We ran PBEsol on trigonal Hf$_2$CN(10$\bar{1}$0) in P$\bar{3}$m1 (11.0 Å film) and found that its surface energy per unit area is 2.77 J/m². We ran LDA on the V$_\text{Mo}^{0}$ defect (site 1 of 2) in hexagonal MoAs in P6$_3$/mmc (32-atom cell) and found that its density of states within about 0.4 eV of the Fermi energy is 0.518 states/eV per atom. When orthorhombic ZrN in Immm (under +3% of biaxial strain in the (110) plane) is calculated with PBEsol, the cell length a is 3.153 angstrom, the lattice parameter b is 3.315 angstrom and the cell parameter along the c axis is 4.689 angstrom. As measured, Ti2Ga (P63/mmc) has a volume of 16.15 Å³/atom (diffraction). When hexagonal Ti$_2$Ga in P6$_3$/mmc is calculated with PET-MAD-S 1.6 (machine-learned potential), the cell volume per atom is 16.0 A^3/atom. When the V$_\text{Mo}^{0}$ defect (next to 6 S) in trigonal MoSTe in P$\bar{3}$m1 (36-atom cell, from the pure elements) is calculated with PET-OMat-S+D3(BJ) (machine-learned potential), the E$_{form}$ is 5.54 eV. When monoclinic TiVSiGe in Cm is calculated with TPSS (remark: doubtful: it includes the strain energy of another functional's geometry), the formation energy referenced to the Pmm2 phases of TiVGe$_2$ and TiVSi$_2$ is 12.82 meV per atom. We ran HSE06 on a sheet of 6H-CdI2 in P-3m1 (1 layer) and found that its electron affinity (EA) is 3.52 eV. We ran PBE on the Pb$_\text{i}^{0}$ defect in trigonal Pb$_2$CdS$_2$Se in P$\bar{3}$m1 (24-atom cell) and found that its calculated maximum bandgap in the neighbourhood of the Fermi energy is 0.372 eV and its calculated electronic gap between occupied and empty levels is 0.000 eV. When orthorhombic Pt$_2$InAs(100) in Pmn2$_1$ (5.6 Å film) is calculated with PBEsol, the avg. NN distance r$_{NN}$ is 2.522 angstrom, the height difference between the highest and lowest nuclei in the film is 3.810 angstrom and the shortest interatomic distance d$_{min}$ is 2.456 angstrom. We ran r2SCAN on the (010) surface of monoclinic NaOH in P21/m (15.2 Å film) and found that its height difference between the highest and lowest nuclei in the film is 14.51 angstrom and its shortest interatomic distance d$_{min}$ is 0.961 angstrom. We ran PBEsol on a neutral Sr interstitial in rock-salt SrO in Fm-3m (32-atom cell) (remark: doubtful) and found that its total spin magnetic moment of the cell is 0.444 μ_B and its largest atomic spin magnetic moment is 0.010 μ_B. When the V$_\text{Ti}^{0}$ defect (site 1 of 2) in monoclinic La$_2$Ti$_2$SiO$_9$ in C2/m (28-atom cell, from the pure elements) is calculated with SevenNet-l3i5 (machine-learned potential), the E$_{form}$ is 14.08 eV. We ran PBEsol on orthorhombic MgSiO$_3$(001) in Pnma (9.7 Å film) and found that its electron affinity (EA) is 3.41 eV. When the (100) surface of CaCdF4 in Pmmn (3.9 Å film) is calculated with PBE, the avg. NN distance r$_{NN}$ is 2.252 angstrom, the height difference between the highest and lowest nuclei in the film is 2.151 angstrom and the shortest interatomic distance d$_{min}$ is 2.234 angstrom. When the V$_\text{Hf}^{0}$ defect in tetragonal Hf$_2$Au in I4/mmm (under -0.75% of biaxial strain in the (001) plane, 27-atom cell) is calculated with PBEsol, the density of states within about 0.4 eV of the Fermi energy is 0.648 states/eV per atom. When Ge substituting for Ga (site 2 of 3) in Y2CuGa8 in Cmmm (1 in 24) is calculated with PBE, the density of states within about 0.4 eV of the Fermi energy is 0.376 states/eV per atom.